First-principles data

HSE06@PBE predicts that a MgZn5O6(10-10) slab (space group P31m) (14.6 Å film) has a theoretical energy gap of 3.15 eV.

PBE0@PBE gives a (110) film of GaSb (about 11 Å thick, with As for the outermost Sb) a theoretical energy gap of 1.51 eV.

TPSS gives a 2D sheet of ordered WS1.5Se0.5 (space group P21/m) (1 layer) a theoretical energy gap of 1.86 eV.

HSE06@PBE predicts that the (100) surface of alpha-cristobalite-like CO2 (space group P41212) (6.1 Å film) has a theoretical energy gap of 7.20 eV.

vdW-DF2 gives a CdMnTe2(11-20) slab (space group R3m) (9.2 Å film) (remark: not the ground state) a theoretical energy gap of 0.44 eV. Experiment gives bulk CdMnTe2 (alloy, F-43m) a band gap of 2.2 eV (293 K, optical absorption edge).

GGA-PBEsol predicts that the (11-20) surface of GaAl2Sb3 (space group P3m1) (8.8 Å film) has a theoretical energy gap of 0.76 eV.

PBE+D3(BJ) predicts that a rock-salt magnesia(110) slab (4.5 Å film) has a theoretical energy gap of 1.22 eV. Experimentally, bulk MgO (Fm-3m) has a band gap of 7.83 eV.

HSEsol predicts that the (11-20) surface of Si2GeSn (space group P3m1) (4.1 Å film, hydrogen-capped) has a theoretical energy gap of 3.20 eV.

HSE gives an ordered Na0.5Li2.5P(11-20) slab (space group P3m1) (6.5 Å film) a theoretical energy gap of 1.55 eV.

GGA-PBE gives zinc-blende AlP (space group F-43m) a theoretical energy gap of 1.60 eV. In experiments on it, the band gap is 2.45 eV (300 K).

HSE predicts that Sn4PbS3Te2 (space group R3m) has a theoretical energy gap of 0.22 eV.

RPBE predicts that a D022 tantalum trialuminide(100) slab (space group I4/mmm) (3.9 Å film) has a theoretical energy gap of 0.00 eV. In the lab, bulk TaAl3 (I4/mmm) shows a band gap of 0 eV (metallic, no gap).

GGA-PBEsol gives a HfSiC2(11-20) slab (space group R3m) (4.9 Å film) (remark: doubtful: the gap is so narrow that the bands may be crossed or inverted) a theoretical energy gap of 0.06 eV.

HSE06@PBE gives anatase-type ZrO2 (space group I41/amd) a theoretical energy gap of 5.91 eV. Experimentally, ZrO2 (phase not stated) has a band gap of 5.8 eV (gate oxide).

rev-vdW-DF2 predicts that a 2D sheet of InB2N3 (space group R-3c) (1 layer) has a theoretical energy gap of 3.01 eV.

HSE06@PBE gives a 3C-silicon carbide(110) slab (10.9 Å film, hydrogen-capped) a theoretical energy gap of 2.76 eV. Experimentally, bulk SiC (3C, F-43m) has a band gap of 2.39 eV.

PBEsol+D3(BJ) gives ordered InSe0.5S0.5 (space group Cm) a theoretical energy gap of 0.46 eV.

HSE06@PBE predicts that a SiGeN2O(100) slab (space group P21) (9.7 Å film) has a theoretical energy gap of 4.14 eV.

LDA gives the (110) surface of PtCoGeSi (space group P4mm) (7.0 Å film) a theoretical energy gap of 0.00 eV.

rSCAN gives PbSi3C3Sn (space group Pm) a theoretical energy gap of 0.00 eV.

GGA-PBE gives zinc-blende GaP (space group F-43m) a theoretical energy gap of 1.50 eV. Measurements on it find a band gap of 2.26 eV (zinc blende, indirect).

GGA-PBE gives a TlAs(110) slab (space group F-43m) (9.0 Å film) a theoretical energy gap of 0.28 eV.

AM05 gives TaWSe4 (space group Pmmn) a theoretical energy gap of 0.00 eV.

GGA-PBE gives Pt10TlInAsP (space group Pmm2) a theoretical energy gap of 0.00 eV.

WC gives Hf2N2O (space group I4/mmm) a theoretical energy gap of 1.76 eV.

GGA-PBEsol predicts that Fe2CoNi (space group Pmma) has a theoretical energy gap of 0.00 eV.

vdW-DF gives Ta3MoO6 (space group R3) a theoretical energy gap of 0.00 eV.

r²SCAN predicts that InGaZnO4 (IGZO) (space group R3m) has a theoretical energy gap of 1.77 eV. Measurements on InGaZnO4 (R-3m) find a band gap of 3.5 eV (single crystal).

HSE06@PBE predicts that sphalerite zinc telluride has a theoretical energy gap of 1.90 eV. Experimentally, it has a band gap of 2.3 eV (300 K).

PBE+D3(BJ) gives a 2D sheet of SbGaSe2Te (space group R3m) (1 layer) (remark: doubtful: the gap is so narrow that the bands may be crossed or inverted) a theoretical energy gap of 0.10 eV.

HSE06@PBE predicts that an AlBP2(11-20) slab (space group P3m1) (3.5 Å film) has a theoretical energy gap of 1.91 eV.

HSEsol gives the (100) surface of ZrGeO4 (space group I-4m2) (7.7 Å film) a theoretical energy gap of 4.28 eV.